PBEsol predicts that SiO₂ (C2) (uniaxial [100] strain of -1.5%) has a calculated lowest direct bandgap of 5.783 eV. Experiment gives unstrained SiO2 (P42/mnm) an optical gap of 8.75 eV (single crystal, 290 K, optical absorption threshold). PET-MAD-S 1.6 (machine-learned potential) gives Hf₃Pt₂ (P3̄m1) an E_form of -0.80 eV atom⁻¹. r²SCAN gives CdCuSi (F4̄3m) an E_form of 0.26 eV atom⁻¹. LDA+U gives Sc3CuO6 (P-1) (remark: doubtful) a hole conductivity effective mass (directional harmonic mean) of 1.129 mₑ. LDA predicts that Sr3Ga2Se6 (I4/mmm) has an E_form of -1.25 eV atom⁻¹. r²SCAN gives BeCdZn₂S₄ (R3m) ((0001) biaxial strain, ε = -3%) (remark: without LO-TO splitting) a highest-frequency Γ mode without LO–TO splitting of 609 cm⁻¹. r²SCAN gives K₂Ag₂TiS₄ (C222) a hole conductivity effective mass (directional harmonic mean) of 0.800 mₑ. PBEsol+SOC predicts that Pd₃Se₂ (R32) (pressurized to 5 GPa) has a D(E) averaged from about 0.2 eV below to about 0.2 eV above EF of 0.351 states/eV per atom.